Computed values

Within GW (G0W0@PBE), ScInN2 (P3m1) is found to have a theoretical E_gap of 1.96 eV.

Within GGA-PBEsol, Ga4Pt4YLa (#99) (at 16 GPa) is found to have a theoretical E_gap of 0.00 eV.

Within rev-vdW-DF2, Mg3GeO4 (#8) is found to have an effective mass of electrons of 0.46 m0.

ZnMnTe2 (#160) was studied in DFT-LDA (remark: not the ground state), where its E_form equals 0.14 eV atom⁻¹.

Within GGA-PBEsol, BiCuPCl (#31) is found to have a θD from the mean sound velocity of 208.4 K.

Within optB88-vdW, Pd2LaGe2 (#139) (-4.5% uniaxial strain along [001], other dimensions held) is found to have a near-Fermi-level density of states (DOS, window half-width ≈ 0.2 eV) of 0.471 states/eV per atom, a ΔE vs. the undeformed cell of 19.71 meV per atom and a uniaxial stress σ (positive in tension) of -7.485 GPa.

VPtTe4 (P2/m) (-1.5% uniaxial strain along [001]) was studied in PBE+D3(BJ), where its near-Fermi-level density of states (DOS, window half-width ≈ 0.2 eV) equals 0.610 states/eV per atom, its near-EF spin polarization equals 47.04 %, its maximum site-projected spin moment equals 1.620 μ_B, its ΔE vs. the undeformed cell equals 0.984 meV per atom and its uniaxial stress σ (positive in tension) equals -0.689 GPa.

Mo3Fe3Sn2 (Amm2) was studied in GGA-PBEsol, where its magnetic moment per atom equals 0.87 μ_B/atom.

Rb2PtF6 (P-3m1) (+2.25% shear strain between [11-20] and [1-100]) was studied in GGA-PBE (remark: without LO-TO splitting), where its highest Γ-point phonon frequency equals 551 cm-1.

Within PBE+D3(BJ), BiVN2Br2 (Amm2) is found to have a magnetic moment per atom of 0.00 μ_B/atom.

In2NAs (#31) (+3.6% biaxial strain in the (001) plane) was studied in GGA-PBE (remark: doubtful), where its ΔE vs. the undeformed cell equals 20.50 meV per atom.

Within PBE+D3(BJ), PAsO4 (#62) is found to have a direction-averaged hole mass mh (harmonic mean) of 3.139 m0.

Within SevenNet-l3i5 (machine-learned potential), KLaNbRuO6 (F-43m) (-3% uniaxial strain along [111]) is found to have an atomic volume of 12.9 Å3/atom.

Within rigid-ion Morse (force field), hexagonal TiBaO3 (+1% uniaxial strain along [0001]) is found to have an atomic volume of 13.4 Å3/atom. In the lab, unstrained TiBaO3 (P63/mmc) shows a volume of 13.21 Å³/atom (296 K, diffraction).

TiMgO3 (#99) was studied in AM05, where its lowest q = 0 optical phonon frequency ν_opt (minus sign if imaginary) equals 93.43 cm-1, its average electronic part of the relative permittivity equals 4.083, its static refractive index n(0) averaged over directions equals 2.021 and its linear birefringence (e-ray index minus o-ray index) equals -0.068. Experiment gives TiMgO3 (geikielite (hexagonal), R-3) a refractive index of 2.19 (mean index).

InAlSc8N10 (#10) (+4.5% biaxial strain in the (001) plane, other dimensions held) was studied in DFT-LDA, where its average nearest-neighbor distance equals 2.236 angstrom, its shortest In–neighbor distance in the first coordination shell equals 2.310 angstrom and its d_max from In to its first coordination shell equals 2.323 angstrom.

SnSi3C2Ge2 (Cmm2) was studied in PET-OMat-S (machine-learned potential) (remark: without LO-TO splitting), where its highest Γ-point phonon frequency equals 712 cm-1.

AlGaInP3 (#156) (-3% biaxial strain in the (0001) plane, other dimensions held) was studied in GGA-PBE, where its ΔE vs. the undeformed cell equals 23.87 meV per atom and its ⟨σ∥⟩ (tension positive) equals -5.990 GPa.

WReS2Te2 (P-6m2) (on the lattice of VReS2Te2) was studied in r2SCAN+rVV10, where its near-Fermi-level density of states (DOS, window half-width ≈ 0.2 eV) equals 0.451 states/eV per atom.

Within GGA-PBE, KRbCd2O3 (R-3m) (at 3 GPa) is found to have an a of 6.573 angstrom, a lattice parameter c of 13.47 angstrom, a theoretical density of 3.929 g/cm3, an average nearest-neighbor distance of 2.375 angstrom, a shortest K–neighbor distance in the first coordination shell of 3.287 angstrom and a d_max from K to its first coordination shell of 3.287 angstrom.

Within PW91, WTiCAl (R3m) is found to have a lowest q = 0 optical phonon frequency ν_opt (minus sign if imaginary) of 149.1 cm-1.

Within GFN1-xTB (tight binding), InAlP2 (P-4m2) (+2.4% uniaxial strain along [001]) is found to have an atomic volume of 23.9 Å3/atom.

Within r²SCAN, Ga3Pd2La (#191) is found to have an atomic volume of 18.3 Å3/atom. Experimentally, Ga3Pd2La (P6/mmm) has a volume of 18.29 Å³/atom (diffraction).

NbC (#194) was studied in PW91, where its atomic volume equals 11.3 Å3/atom. When NbC (Fm-3m) is measured, the volume is 11.16 Å³/atom (diffraction).